Simulation summary

Within DFT (r2SCAN), ZrGa2 [#65] is found to have a shear elastic modulus of 70.7 GPa, a Young modulus of 174 GPa, a Poisson's ratio σ of 0.23, a crystallographic density Dx of 7.21 g/cm3, a bulk modulus −V(∂P/∂V) of 109 GPa and a universal anisotropy index A^U of 0.11.
Within r²SCAN+U, Ba3Fe2Ge4O14 [#5] is found to have a shear elastic modulus of 35.6 GPa, a Young modulus of 94.3 GPa, a Poisson's ratio σ of 0.33, a crystallographic density Dx of 5.17 g/cm3, a bulk modulus −V(∂P/∂V) of 88.2 GPa and a universal anisotropy index A^U of 1.2.
In the lab, K2Ce(PO4)2 (monoclinic, P21/c) shows a bulk modulus of 52 GPa (high-pressure powder XRD). K2Ce(PO4)2 [#141] was studied in DFT (r2SCAN), where its shear elastic modulus equals 22.8 GPa, its Young modulus equals 61.9 GPa, its Poisson's ratio σ equals 0.36, its crystallographic density Dx equals 3.25 g/cm3, its bulk modulus −V(∂P/∂V) equals 73.1 GPa and its universal anisotropy index A^U equals 1.5.
Experimentally, Ba2SiO4 (Pnma) has a density of 5.48 g/cm³ (Eu2+-activated phosphor). Ba2SiO4 [#62] was studied in DFT (r2SCAN), where its shear elastic modulus equals 25.1 GPa, its Young modulus equals 66.7 GPa, its Poisson's ratio σ equals 0.33, its crystallographic density Dx equals 4.65 g/cm3, its bulk modulus −V(∂P/∂V) equals 63.2 GPa and its universal anisotropy index A^U equals 1.3.
Sr2CaV2O8 [#166] was studied in DFT (r2SCAN), where its shear elastic modulus equals 34.9 GPa, its Young modulus equals 93.3 GPa, its Poisson's ratio σ equals 0.34, its crystallographic density Dx equals 4.14 g/cm3, its bulk modulus −V(∂P/∂V) equals 90.6 GPa and its universal anisotropy index A^U equals 0.69.
Within DFT (r2SCAN), Ba3Ga2Sn2 [#71] is found to have a shear elastic modulus of 22.5 GPa, a Young modulus of 55.1 GPa, a Poisson's ratio σ of 0.23, a crystallographic density Dx of 5.33 g/cm3, a bulk modulus −V(∂P/∂V) of 33.6 GPa and a universal anisotropy index A^U of 0.31.
AgAlP2O7 [#14] was studied in DFT (r2SCAN), where its shear elastic modulus equals 57.4 GPa, its Young modulus equals 147 GPa, its Poisson's ratio σ equals 0.28, its crystallographic density Dx equals 4.19 g/cm3, its bulk modulus −V(∂P/∂V) equals 109 GPa and its universal anisotropy index A^U equals 0.44.
Within DFT (r2SCAN), ErRhB4 [#55] is found to have a shear elastic modulus of 160 GPa, a Young modulus of 388 GPa, a Poisson's ratio σ of 0.21, a crystallographic density Dx of 8.67 g/cm3, a bulk modulus −V(∂P/∂V) of 226 GPa and a universal anisotropy index A^U of 0.23.
Within DFT (r2SCAN), CaMgPtGa [#36] is found to have a shear elastic modulus of 26.6 GPa, a Young modulus of 69.6 GPa, a Poisson's ratio σ of 0.31, a crystallographic density Dx of 6.63 g/cm3, a bulk modulus −V(∂P/∂V) of 58.7 GPa and a universal anisotropy index A^U of 1.7.
Sr3Ag2In4 [#12] was studied in DFT (r2SCAN), where its shear elastic modulus equals 24.7 GPa, its Young modulus equals 61.7 GPa, its Poisson's ratio σ equals 0.25, its crystallographic density Dx equals 6.06 g/cm3, its bulk modulus −V(∂P/∂V) equals 38.6 GPa and its universal anisotropy index A^U equals 0.35.
Within DFT (r2SCAN), Zr3Fe8Ir [#160] is found to have a shear elastic modulus of 86.2 GPa, a Young modulus of 219 GPa, a Poisson's ratio σ of 0.27, a crystallographic density Dx of 8.84 g/cm3, a bulk modulus −V(∂P/∂V) of 158 GPa and a universal anisotropy index A^U of 0.08.
Within DFT (r2SCAN), Cu3Au-type Pt3Zn is found to have a shear elastic modulus of 72.1 GPa, a Young modulus of 196 GPa, a Poisson's ratio σ of 0.36, a crystallographic density Dx of 18.3 g/cm3, a bulk modulus −V(∂P/∂V) of 236 GPa and a universal anisotropy index A^U of 0.83.
Within DFT (r2SCAN), V2CrSi6 [C222] is found to have a shear elastic modulus of 164 GPa, a Young modulus of 381 GPa, a Poisson's ratio σ of 0.16, a crystallographic density Dx of 4.85 g/cm3, a bulk modulus −V(∂P/∂V) of 185 GPa and a universal anisotropy index A^U of 0.03.
Within DFT (r2SCAN), Ca3Be2TiSi2As6O20 [P-3c1] is found to have a shear elastic modulus of 39.3 GPa, a Young modulus of 98.5 GPa, a Poisson's ratio σ of 0.25, a crystallographic density Dx of 3.66 g/cm3, a bulk modulus −V(∂P/∂V) of 65.8 GPa and a universal anisotropy index A^U of 0.51.
SrP2TeO8 [#14] was studied in DFT (r2SCAN), where its shear elastic modulus equals 43.6 GPa, its Young modulus equals 107 GPa, its Poisson's ratio σ equals 0.23, its crystallographic density Dx equals 4.23 g/cm3, its bulk modulus −V(∂P/∂V) equals 64.0 GPa and its universal anisotropy index A^U equals 0.38.
Within r²SCAN+rVV10, CsZrPS5 [#2] is found to have a shear elastic modulus of 7.3 GPa, a Young modulus of 18.6 GPa, a Poisson's ratio σ of 0.27, a crystallographic density Dx of 3.13 g/cm3, a bulk modulus −V(∂P/∂V) of 9.8 GPa and a universal anisotropy index A^U of 4.8.
Y2AgSi3 [Imm2] was studied in DFT (r2SCAN), where its shear elastic modulus equals 56.1 GPa, its Young modulus equals 142 GPa, its Poisson's ratio σ equals 0.26, its crystallographic density Dx equals 5.15 g/cm3, its bulk modulus −V(∂P/∂V) equals 98.2 GPa and its universal anisotropy index A^U equals 0.39.
monoclinic Rb2KYF6 was studied in DFT (r2SCAN), where its shear elastic modulus equals 13.1 GPa, its Young modulus equals 34.9 GPa, its Poisson's ratio σ equals 0.33, its crystallographic density Dx equals 3.47 g/cm3, its bulk modulus −V(∂P/∂V) equals 34.4 GPa and its universal anisotropy index A^U equals 0.43.
C24H21F2NO3 [#1] was studied in r²SCAN+rVV10, where its shear elastic modulus equals 6.5 GPa, its Young modulus equals 16.9 GPa, its Poisson's ratio σ equals 0.30, its crystallographic density Dx equals 1.47 g/cm3, its bulk modulus −V(∂P/∂V) equals 11.9 GPa and its universal anisotropy index A^U equals 2.8.
Within r²SCAN+rVV10, CuInP2Se6 [P-31c] is found to have a shear elastic modulus of 13.7 GPa, a Young modulus of 35.9 GPa, a Poisson's ratio σ of 0.31, a crystallographic density Dx of 5.07 g/cm3, a bulk modulus −V(∂P/∂V) of 25.5 GPa and a universal anisotropy index A^U of 2.2.
ZrCu3Si2 [#12] was studied in DFT (r2SCAN), where its shear elastic modulus equals 66.7 GPa, its Young modulus equals 174 GPa, its Poisson's ratio σ equals 0.31, its crystallographic density Dx equals 6.69 g/cm3, its bulk modulus −V(∂P/∂V) equals 151 GPa and its universal anisotropy index A^U equals 0.76.
Within DFT (r2SCAN), Ca3Ir4Ga4 [#217] is found to have a shear elastic modulus of 43.6 GPa, a Young modulus of 117 GPa, a Poisson's ratio σ of 0.34, a crystallographic density Dx of 8.77 g/cm3, a bulk modulus −V(∂P/∂V) of 118 GPa and a universal anisotropy index A^U of 0.00.
Within r²SCAN+rVV10, MgMn3Te4 [#115] is found to have a shear elastic modulus of 12.0 GPa, a Young modulus of 32.9 GPa, a Poisson's ratio σ of 0.37, a crystallographic density Dx of 4.61 g/cm3, a bulk modulus −V(∂P/∂V) of 41.3 GPa and a universal anisotropy index A^U of 0.78.
Within DFT (r2SCAN), ScMgIr4 [#216] is found to have a shear elastic modulus of 84.7 GPa, a Young modulus of 226 GPa, a Poisson's ratio σ of 0.33, a crystallographic density Dx of 14.1 g/cm3, a bulk modulus −V(∂P/∂V) of 224 GPa and a universal anisotropy index A^U of 0.58.
YbCdPb [P-62m] was studied in DFT (r2SCAN), where its shear elastic modulus equals 22.4 GPa, its Young modulus equals 58.1 GPa, its Poisson's ratio σ equals 0.30, its crystallographic density Dx equals 10.1 g/cm3, its bulk modulus −V(∂P/∂V) equals 47.8 GPa and its universal anisotropy index A^U equals 0.22.
Within DFT (r2SCAN), LaPd2Ag3 [P6/mmm] is found to have a shear elastic modulus of 38.2 GPa, a Young modulus of 102 GPa, a Poisson's ratio σ of 0.34, a crystallographic density Dx of 9.41 g/cm3, a bulk modulus −V(∂P/∂V) of 105 GPa and a universal anisotropy index A^U of 0.13.
NiCuSn4 [P4/mmm] was studied in DFT (r2SCAN), where its shear elastic modulus equals 23.9 GPa, its Young modulus equals 65.4 GPa, its Poisson's ratio σ equals 0.37, its crystallographic density Dx equals 7.84 g/cm3, its bulk modulus −V(∂P/∂V) equals 82.3 GPa and its universal anisotropy index A^U equals 0.78.
Within DFT (r2SCAN), Ba2MgAl3Ge4 [P-4m2] is found to have a shear elastic modulus of 28.5 GPa, a Young modulus of 72.9 GPa, a Poisson's ratio σ of 0.28, a crystallographic density Dx of 4.76 g/cm3, a bulk modulus −V(∂P/∂V) of 55.2 GPa and a universal anisotropy index A^U of 1.4.
Mg4IrSn [#2] was studied in DFT (r2SCAN), where its shear elastic modulus equals 14.8 GPa, its Young modulus equals 39.6 GPa, its Poisson's ratio σ equals 0.34, its crystallographic density Dx equals 5.14 g/cm3, its bulk modulus −V(∂P/∂V) equals 37.7 GPa and its universal anisotropy index A^U equals 4.6.
FeTa2F12 [#2] was studied in r²SCAN+U+rVV10, where its shear elastic modulus equals 14.9 GPa, its Young modulus equals 36.8 GPa, its Poisson's ratio σ equals 0.24, its crystallographic density Dx equals 5.36 g/cm3, its bulk modulus −V(∂P/∂V) equals 23.0 GPa and its universal anisotropy index A^U equals 0.82.
Within DFT (r2SCAN), Ca2Cu3AgAs4 [#115] is found to have a shear elastic modulus of 28.8 GPa, a Young modulus of 77.5 GPa, a Poisson's ratio σ of 0.35, a crystallographic density Dx of 6.10 g/cm3, a bulk modulus −V(∂P/∂V) of 84.1 GPa and a universal anisotropy index A^U of 0.26.
Th3SnN3 [C2/m] was studied in DFT (r2SCAN), where its shear elastic modulus equals 45.1 GPa, its Young modulus equals 119 GPa, its Poisson's ratio σ equals 0.31, its crystallographic density Dx equals 9.24 g/cm3, its bulk modulus −V(∂P/∂V) equals 106 GPa and its universal anisotropy index A^U equals 0.23.